Simulation summary

| compound | theory | remark | maximum zone-center phonon frequency (no LO-TO splitting) [cm^-1] | lab value |
|---|---|---|---|---|
| rock-salt LiI | revPBE+D3 | without LO-TO splitting | 188 | LiI (Fm-3m): highest zone-centre phonon 144 cm⁻¹ (film, far-infrared transmission) |